At the r2SCAN level, C54 Al₂Ru (+1% biaxial strain in the (001) plane) shows a volume of 14.0 Å³ per atom. At the r2SCAN level, the barium magnesium lead silicide Ba₂Mg₆PbSi₂ [Cm] (on the lattice of Ba2Mg6Si2Ge) shows a density of states within about 0.4 eV of the Fermi level of 0.352 states/eV per atom. At the PET-OMAD-S (machine-learned potential) level, Ga5AlN2As4 [Cm] shows a volume of 18.3 Å³ per atom. According to r2SCAN+rVV10, Sb₄SiTe₇ [P-3m1] (-2.4% biaxial strain in the (0001) plane) has an energy relative to the unstrained cell of 9.773 meV/atom and a mean in-plane stress, positive in tension of -2.124 GPa. At the PBEsol level, the Co-Ni-Ag compound CoNiAg₂ [P-6m2] (remark: doubtful: two programs disagree under PBEsol) shows a formation energy of 0.38 eV per atom. At the MS2 level, the lutetium yttrium aluminum oxide Lu₂YAlO₆ [R-3] (remark: doubtful: it includes the strain energy of another functional's geometry) shows a formation energy of -3.46 eV per atom. At the r2SCAN level, the titanium tantalum carbide Ti₄TaC₅ [I4/m] (at 10 GPa) shows a volume of 10.0 Å³ per atom. At the PBEsol+DMFT level, S₄Te₂V₂W [P3m1] shows a largest lasting moment of a d shell in the paramagnet of 0.564 μB, a largest instantaneous moment of a d shell of 1.836 μB and a mass enhancement of the quasiparticles of 1.524. According to TPSS, the Sc-Ga compound Sc₃Ga [Pm-3m] (remark: doubtful: it includes the strain energy of another functional's geometry) has a formation energy of -0.33 eV per atom. According to r2SCANh, AgGaGeSe4 [I-4] has a volume of 25.4 Å³ per atom. At the r2SCAN level, the Ti-Ta-Hf compound TiTa₄Hf₅ [P4/mmm] shows a density of states within about 0.2 eV of the Fermi level of 1.588 states/eV per atom, a shear modulus (Hill average) of 38.03 GPa, a Young's modulus (Hill average) of 103.9 GPa, an elastic constant C11 of 158.3 GPa, an elastic constant C12 of 132.1 GPa and an elastic constant C13 of 102.1 GPa. At the HSE06+D3(BJ) level, C₁₈H₁₀I₂O₂S₂ [P2₁/c] shows a computed band gap of 1.93 eV. According to PBE+U, the sodium chromium nickel oxide Na₅CrNi₄O₁₀ [R-3m] has a largest spin moment on one atom of 2.960 μB. At the r2SCAN level, scheelite-type GeO₄Zr (-1.5% biaxial strain in the (001) plane) shows an energy relative to the unstrained cell of 7.559 meV/atom and a mean in-plane stress, positive in tension of -7.447 GPa. According to r2SCAN, BGa₃N₂P₂ [P3m1] (at 9 GPa) has a lattice constant a of 3.312 Å, a lattice constant c of 11.18 Å, a density of 4.846 g/cm³, a mean distance to the nearest neighbour of 1.953 Å, a shortest distance from B to its first shell of neighbours of 1.900 Å and a longest distance from B to its first shell of neighbours of 1.966 Å. Experimentally, unstrained B2Zr (P6/mmm) has a volume of 10.18 Å³/atom (diffraction). According to HSE06, AlB2-type B₂Zr (-1% uniaxial strain along [0001]) has a volume of 10.1 Å³ per atom. According to WC, Nb5MoPt4 [P4/mmm] has a density of states within about 0.2 eV of the Fermi level of 1.029 states/eV per atom. According to HSE06, Cd₃Pb₃Se₂Te₄ [Cm] (on the lattice of Cd3Hg3Se2Te4) has a computed smallest direct gap of 1.351 eV. At the HSE06 level, the Pd-In-Sn compound Pd₃InSn₂ [P-6m2] (remark: doubtful: it includes the strain energy of another functional's geometry) shows a formation energy of -0.59 eV per atom. According to r2SCAN, the lanthanum silver selenide LaAg₅Se₄ [C2/m] (+1.6% biaxial strain in the (100) plane) has a lattice constant a of 8.492 Å, a lattice constant b of 14.62 Å, a lattice constant c of 4.473 Å, a density of 6.620 g/cm³, a mean distance to the nearest neighbour of 2.688 Å and a shortest distance from La to its first shell of neighbours of 3.008 Å. In experiments on unstrained O2Se (P42/mbc), the refractive index is 1.76 (at 589 nm). At the TASK level, O₂Se [Pmc2₁] (+0.75% biaxial strain in the (100) plane) shows an onset of strong absorption (10 per μm) of 5.125 eV, a reflectance at 589 nm of 10.03 %, a refractive index at 589 nm of 1.927, an extinction coefficient at 589 nm of 0.000, a refractive index at 193 nm of 2.171 and an extinction coefficient at 193 nm of 1.036. At the PBEsol+DMFT level, the Mn-Sn compound Mn₃Sn [P6₃/mmc] (+2.4% shear strain between [0001] and [1-100]) shows a largest lasting moment of a d shell in the paramagnet of 2.063 μB and a largest instantaneous moment of a d shell of 2.712 μB. At the r2SCAN+D3(BJ) level, C10H7N3 [P-1] (+2.4% biaxial strain in the (010) plane) shows a longest distance from H to its first shell of neighbours of 1.084 Å and a strain normal to the (010) plane of -2.067 %. According to PBEsol, the copper scandium selenide CuScSe₂ [P3m1] has a volume of 20.3 Å³ per atom.